| compound | space group | method | result | observed |
|---|---|---|---|---|
| ZnSbAsO6 | P-31c | r2SCAN meta-GGA | energy of formation -1.5 eV/atom | - |
| Cu2GaZr | No. 225 | r2SCAN meta-GGA | plasma frequency 5.62 eV; rms Fermi velocity 7.93 ×10⁵ m/s; resistivity times mean free path 12.4 ×10⁻¹⁶ Ω m² | - |
| CrGa2Rh4Sc | No. 123 | r2SCAN meta-GGA | states at the Fermi level per eV per atom of its element (Sc 3d) 0.088; states at the Fermi level per eV per atom of its element (Cr 3d) 1.28; states at the Fermi level per eV per atom of its element (Rh 4d) 0.51; states at the Fermi level per eV per atom of its element (Ga 4s) 0.005; states at the Fermi level per eV per atom of its element (Ga 4p) 0.10 | - |
| hilgardite-type B5Ba2ClO9 | - | HSE06 hybrid DFT | calculated band gap 7.0 eV | optical gap = 6.56 eV (powder, 300 K, UV-vis-NIR diffuse reflectance) |
| MgAl2O4 (magnesium aluminate) | No. 160 | r2SCAN meta-GGA | shear modulus 110 GPa; Young's modulus 279 GPa; Poisson ratio 0.27; density 3.58 g/cm³; hydrostatic bulk modulus 200 GPa; universal anisotropy index 0.90 | MgAl2O4 (Fd-3m): shear modulus = 112 GPa (ceramic, 298 K, extrapolated to zero porosity); MgAl2O4 (spinel, Fd-3m): Young's modulus = 237.9 GPa (ceramic, sintered, about 5% porosity), Poisson's ratio = 0.26 (ceramic, Raytran spinel), density = 3.55 g/cm³ (given as specific gravity), bulk modulus = 197 GPa |
| AgAu2PS4 | No. 23 | r²SCAN+rVV10 | mean electron mass 0.57 m_e | - |
| Ag3InGa8Se14 | Cm | r²SCAN+rVV10 | mean Bader charge (Ag) 0.31 e; mean Bader charge (In) 0.71 e; mean Bader charge (Ga) 1.07 e; mean Bader charge (Se) -0.73 e | - |
| TiNbMo | Fmm2 | r2SCAN meta-GGA | quadrupole coupling size (Nb) 4.82 MHz; highest NQR line (Nb) 0.804 MHz; field gradient Vzz (Mo) -6.90 ×10²¹ V/m²; field gradient's asymmetry (Mo) 0.98; quadrupole coupling size (Mo) 3.67 MHz; highest NQR line (Mo) 0.974 MHz | - |